First-principles data

rhombohedral Pb₁₆HgZr₁₅O₄₈ (R3, no. 146); HSE06 hybrid DFT; volume: 14.5 Å³/atom
monoclinic Rb₈WMo₈Sb₆TeO₄₈ (C2, no. 5); HSEsol; volume: 14.9 Å³/atom
orthorhombic Ni₃B₄ (Immm, no. 71); DFT (PBEsol); volume: 7.7 Å³/atom
orthorhombic CoNi₃As₄ (Pmma, no. 51); r2SCAN meta-GGA; volume: 13.9 Å³/atom
tetragonal Zn₁₅RhTe₁₆ (I4̄2m, no. 121); r2SCAN+rVV10; volume: 27.9 Å³/atom
monoclinic Cs₂AgCuTeS (P2/m, no. 10); HSE06+D3; volume: 27.7 Å³/atom
orthorhombic BaHfZr₅Pb (Cmcm, no. 63); r2SCAN meta-GGA; volume: 27.3 Å³/atom
monoclinic Ni₄Al₃Si (P2₁, no. 4); r2SCAN meta-GGA; volume: 11.8 Å³/atom
tetragonal AgGaO₂ (silver gallate) (P4̄m2, no. 115); r2SCAN meta-GGA; volume: 13.4 Å³/atom [experiment: AgGaO2 (Pna21): volume 13.59 Å³/atom (293 K, diffraction)]
hexagonal Hf₃CoCu₃Si₂ (P6̄2m, no. 189); r2SCAN+rVV10; volume: 14.7 Å³/atom
trigonal Zr₂Ta₄InC₄Bi (P3m1, no. 156); r2SCAN meta-GGA; volume: 15.8 Å³/atom
hexagonal TaW₄C₅ (P6₃/mmc, no. 194); r2SCAN meta-GGA; volume: 10.5 Å³/atom